LDA run on In2GeSiO7 [Cm] finished: theoretical direct gap E_g,dir = 2.150 eV
r2SCAN run on Y4AsO4Cl [P2/m], -0.5% [010] uniaxial strain finished: theoretical direct gap E_g,dir = 1.542 eV
PBE run on YLaNa2O4 [C2/m], -3% [100] uniaxial strain finished: theoretical direct gap E_g,dir = 4.096 eV
HSE06@PBE run on AlBAs2 [R3m], +3.6% [1-100] uniaxial strain finished: theoretical direct gap E_g,dir = 0.839 eV
PBEsol run on PtSe2, nanosheet finished: theoretical direct gap E_g,dir = 1.536 eV
GFN1-xTB (tight binding) run on 3R-MoSSe [R3m], +1% biaxial strain in the (0001) plane (remark: doubtful: it relaxed to a cell whose proportions differ from the given one's by over 8%) finished: theoretical direct gap E_g,dir = 1.202 eV
HSE06@PBE run on K2NiF4-type SnSr2O4 [I4/mmm] finished: theoretical direct gap E_g,dir = 4.901 eV [measured: SnSr2O4 (Cmce): optical gap = 4.6 eV (roughly, at an unstated temperature, by optical absorption)]
PBE+D3 run on InSe [R3m] finished: theoretical direct gap E_g,dir = 0.221 eV [measured: smallest direct gap = 1.35 eV (rhombohedral)]
GLLB-SC run on tetragonal PbTiO3 [P4mm], at 16 GPa finished: theoretical direct gap E_g,dir = 2.969 eV
LDA run on Mg2Cd2I5Cl3, sheet, +2% biaxial strain in its plane finished: theoretical direct gap E_g,dir = 2.279 eV
LAK run on rutile SnO2 finished: theoretical direct gap E_g,dir = 1.934 eV [measured: band gap = 3.8 eV (rutile, powder, UV-vis-NIR diffuse reflectance)]
GLLB-SC run on BN, nanosheet finished: theoretical direct gap E_g,dir = 7.925 eV